First-principles data

LDA gives ordered CsSn₀.₅Ge₀.₅Br₃ in P4/m (biaxially strained by +2.4% in the (100) plane) a theoretical smallest direct gap of 0.304 eV. When unstrained CsSn0.5Ge0.5Br3 (alloy, Pm-3m) is measured, the band gap is 1.9 eV (diffuse reflectance). HSE06@PBE predicts that GaAl2As3 in I-4m2 (+2% uniaxial strain along [001]) has a theoretical smallest direct gap of 1.995 eV. PBE gives WMoS4 in P-6m2 a theoretical smallest direct gap of 1.487 eV. In the lab, WMoS4 (alloy, P63/mmc) shows a smallest direct gap of 1.85 eV (photoluminescence). PBE0 predicts that SnSSe in Cc (uniaxial [010] strain of +1.6%) has a theoretical smallest direct gap of 3.252 eV. LDA predicts that PbSnSeTe in Pm (remark: doubtful: the gap is so narrow that the bands may be crossed or inverted) has a theoretical smallest direct gap of 0.048 eV. PBE+D3 predicts that ordered Cd₀.₅Hg₀.₅Br₂ in P-4m2 (biaxially strained by +2% in the (001) plane) has a theoretical smallest direct gap of 1.619 eV. GFN1-xTB (tight binding) gives cubic BAs in F-43m (applied [001]–[110] shear of +3.38%) a theoretical smallest direct gap of 2.964 eV. In experiments on unstrained BAs (zinc blende, F-43m), the smallest direct gap is 4.12 eV (300 K, spectroscopic ellipsometry). RPBE gives ordered In₀.₅Ga₀.₅N in R3m (biaxially strained by +2.25% in the (0001) plane) a theoretical smallest direct gap of 0.273 eV. Measurements on In0.5Ga0.5N (alloy, wurtzite, P63mc) find a band gap of 1.75 eV (film, 295 K, optical absorption). PBE gives zinc-blende CdS in F-43m (uniaxial [111] strain of +2%) a theoretical smallest direct gap of 0.980 eV. When unstrained CdS (F-43m) is measured, the band gap is 2.5 eV. r²SCAN predicts that hexagonal GaS (relaxed from P63/mmc) has a theoretical smallest direct gap of 2.170 eV. Experimentally, it has a smallest direct gap of 2.83 eV (single crystal, 298 K, peak position, possibly excitonic, reflection peak). PBEsol gives Zr₃Si₃N₈ in R3 (same cell size and shape as Ge₃Si₃N₈) a theoretical smallest direct gap of 1.608 eV. PBEsol predicts that CdPbGeS₄ in I-4 (biaxially strained by +1.2% in the (001) plane) has a theoretical smallest direct gap of 2.270 eV. HSE06 gives rhombohedral TiBaO₃ (biaxially strained by +1% in the (0001) plane) a theoretical smallest direct gap of 4.579 eV. When unstrained TiBaO3 (tetragonal, P4mm) is measured, the smallest direct gap is 3.05 eV (single crystal, 298 K, from k^2 extrapolation, optical absorption edge). HSEsol predicts that SiGe7 in Pmm2 (remark: doubtful: the step to a band edge, which was taken from another method's bands, may not hold here) has a theoretical smallest direct gap of 0.658 eV. GLLB-SC gives SnGeO4 in P21/c (+1% biaxial strain in the (001) plane) a theoretical smallest direct gap of 2.873 eV. PBEsol predicts that AlY₃O₆ in R3 (biaxially strained by -1.6% in the (0001) plane) has a theoretical smallest direct gap of 4.941 eV. HSE06@PBE predicts that ordered W₀.₅Mo₀.₅SSe in P3m1 (+2.4% biaxial strain parallel to (0001), zero out-of-plane strain) has a theoretical smallest direct gap of 1.847 eV. Experiment gives W0.5Mo0.5SSe (alloy, P63/mmc) an optical gap of 1.74 eV (nanostructure, UV-Vis absorbance). r²SCAN predicts that TiSiC2 in P3m1 has a theoretical smallest direct gap of 1.666 eV. GW (G0W0@PBE) predicts that LaBa₂SbO₆ in R-3 has a theoretical smallest direct gap of 5.580 eV. PBEsol gives ordered Mg₀.₅Zn₀.₅SiO₃ in C2/c a theoretical smallest direct gap of 4.080 eV. optB88-vdW predicts that vacancy-ordered double perovskite SnRb₂Cl₆ has a theoretical smallest direct gap of 1.820 eV. Experiment gives it an optical gap of 4.42 eV (powder, diffuse reflectance). PBEsol predicts that Ga₂InScO₆ in R3 has a theoretical smallest direct gap of 2.843 eV. PBEsol0 gives FeLi₂O₃ in Cmc2₁ (remark: doubtful: the step to a band edge, which was taken from another method's bands, may not hold here) a theoretical smallest direct gap of 3.019 eV. PBE gives Sn2GeTe3 in P-3m1 (remark: doubtful: the gap is so narrow that the bands may be crossed or inverted) a theoretical smallest direct gap of 0.094 eV.